{"formula": "cubic perovskite FeO3Sr", "xc": "r2SCAN+rVV10", "maximum atom-resolved spin moment [Bohr magnetons]": 3.256, "measured": "ordered moment = 2.7 μB (cubic perovskite, for Fe, 77 K, stoichiometric, helical order)"}
{"formula": "NiYb", "case": "(010)-oriented film, about 10 Å thick, with Pt for the outermost Ni", "xc": "hybrid DFT (HSE06)", "remark": "4f moments left out", "maximum atom-resolved spin moment [Bohr magnetons]": 0.001}
{"formula": "NiO6Ta2", "sg": "P42/mnm, tetragonal", "xc": "SOGGA", "maximum atom-resolved spin moment [Bohr magnetons]": 1.539, "measured": "ordered moment = 1.93 μB (for Ni, at 2 K, by neutron diffraction, on a powder)"}
{"formula": "CsNdS2", "sg": "R-3m", "case": "(11-20) surface, 4.2 Å film", "xc": "r2SCAN+SOC", "maximum atom-resolved spin moment [Bohr magnetons]": 2.678, "maximum absolute m_orb over all atomic sites [Bohr magnetons]": 0.515}
{"formula": "Li2CoGeS4", "sg": "Pc", "xc": "optPBE-vdW", "maximum atom-resolved spin moment [Bohr magnetons]": 2.271}
{"formula": "GdO4Ta", "sg": "P2/c, monoclinic", "xc": "HLE17", "maximum atom-resolved spin moment [Bohr magnetons]": 6.661}
{"formula": "GaAl4N5", "sg": "Cm", "case": "neutral F interstitial, 50-atom cell", "xc": "MS0", "maximum atom-resolved spin moment [Bohr magnetons]": 0.133}
{"formula": "monoclinic O3W", "sg": "P21/c, monoclinic", "case": "tungsten-site scandium (Sc_W) (site 1 of 2), 1 in 8", "xc": "vdW-DF2", "maximum atom-resolved spin moment [Bohr magnetons]": 0.466}
{"formula": "S8V5", "sg": "C2/m, monoclinic", "xc": "HSE12s", "maximum atom-resolved spin moment [Bohr magnetons]": 1.955, "measured": "ordered moment = 1.5 μB (for V, neutron diffraction)"}
{"formula": "Br5Cs2Ni(100) slab", "sg": "I4mm, tetragonal", "case": "15.0 Å film", "xc": "HISS", "maximum atom-resolved spin moment [Bohr magnetons]": 1.288}
{"formula": "AuSi15C16", "sg": "Cm", "xc": "r2SCAN+rVV10", "maximum atom-resolved spin moment [Bohr magnetons]": 0.384}
{"formula": "Cr2MnO8Ta", "sg": "Cmmm, orthorhombic", "xc": "hybrid DFT (HSE06)", "remark": "not the ground state", "maximum atom-resolved spin moment [Bohr magnetons]": 2.853}
{"formula": "F12Fe3MnSn2", "sg": "C2, monoclinic", "xc": "HISS", "maximum atom-resolved spin moment [Bohr magnetons]": 4.445}
{"formula": "O8U3", "sg": "P-31m, trigonal", "xc": "AM05+U", "maximum atom-resolved spin moment [Bohr magnetons]": 1.260}
{"formula": "Al2MnO8W", "sg": "Cmmm, orthorhombic", "xc": "DFT (r2SCAN)", "maximum atom-resolved spin moment [Bohr magnetons]": 2.592}
{"formula": "CuTa2O6", "sg": "P-1", "case": "(100) surface, 7.3 Å film", "xc": "HSEsol", "remark": "not the ground state", "maximum atom-resolved spin moment [Bohr magnetons]": 0.761}
{"formula": "CrCuS2", "sg": "R3m, rhombohedral", "xc": "DFT (r2SCAN)", "maximum atom-resolved spin moment [Bohr magnetons]": 2.998, "measured": "ordered moment = 2.37 μB (for Cr, by neutron diffraction)"}
{"formula": "Al5Co4Ir(101) slab", "sg": "P4/mmm, tetragonal", "case": "11.2 Å film", "xc": "DFT (PBEsol)", "maximum atom-resolved spin moment [Bohr magnetons]": 1.360}
{"formula": "tolbachite (Cl2Cu)", "sg": "C2/m, monoclinic", "xc": "DFT (LDA)", "maximum atom-resolved spin moment [Bohr magnetons]": 0.457, "measured": "ordered moment = 0.5 μB (for Cu, at 2 K, by neutron diffraction, on a powder)"}
{"formula": "MnTe", "sg": "I-4m2, tetragonal", "case": "tellurium-site antimony (Sb_Te), 1 in 16", "xc": "TASK", "maximum atom-resolved spin moment [Bohr magnetons]": 4.455}
{"formula": "F2O6P2Zr", "sg": "P-3, trigonal", "case": "neutral vacancy on the fluorine sublattice (V_F), 33-atom cell", "xc": "r2SCAN+D3(BJ)", "maximum atom-resolved spin moment [Bohr magnetons]": 0.277}
{"formula": "Cs3F6Ir", "sg": "C2/m, monoclinic", "case": "neutral interstitial oxygen atom (O_i), 30-atom cell", "xc": "DFT (LDA)", "remark": "doubtful: differences from other cells or methods may come from unequal k-meshes, smearings or other settings", "maximum atom-resolved spin moment [Bohr magnetons]": 0.878}
{"formula": "Cs2K2O4Os(010) slab", "sg": "C2/m, monoclinic", "case": "9.6 Å film", "xc": "HISS", "maximum atom-resolved spin moment [Bohr magnetons]": 1.049}
{"formula": "BBe2F2H4NO3", "sg": "R3, rhombohedral", "case": "boron-site tin (Sn_B), 1 in 4", "xc": "HSE06+D3", "remark": "doubtful: two programs disagree under rVV10", "maximum atom-resolved spin moment [Bohr magnetons]": 0.435}
{"formula": "I6Mg2V", "sg": "P-31m, trigonal", "xc": "r2SCAN+D3(BJ)", "maximum atom-resolved spin moment [Bohr magnetons]": 2.781}
{"formula": "MnTiF6", "sg": "Fm-3m", "xc": "DFT (LDA)", "maximum atom-resolved spin moment [Bohr magnetons]": 4.515}
{"formula": "Co2Fe5NiPt2(110) slab", "sg": "P4mm, tetragonal", "case": "5.7 Å film", "xc": "DFT (r2SCAN)", "maximum atom-resolved spin moment [Bohr magnetons]": 3.442}
{"formula": "F6Fr2KRu", "sg": "Fm-3m, cubic", "xc": "hybrid DFT (HSE06)", "maximum atom-resolved spin moment [Bohr magnetons]": 0.741}
{"formula": "Cl6InKTiTl", "sg": "R3, rhombohedral", "xc": "HISS", "maximum atom-resolved spin moment [Bohr magnetons]": 0.890}
{"formula": "Br3Cl3Cs2KMo", "sg": "Fmm2, orthorhombic", "xc": "DFT (LDA)", "maximum atom-resolved spin moment [Bohr magnetons]": 2.343}
{"formula": "CuMoO4", "sg": "Cmcm, orthorhombic", "xc": "DFT (LDA)", "maximum atom-resolved spin moment [Bohr magnetons]": 0.612}
{"formula": "HLiNd2O3(010) slab", "sg": "Immm, orthorhombic", "case": "5.5 Å film", "xc": "hybrid DFT (HSE06)", "maximum atom-resolved spin moment [Bohr magnetons]": 2.847}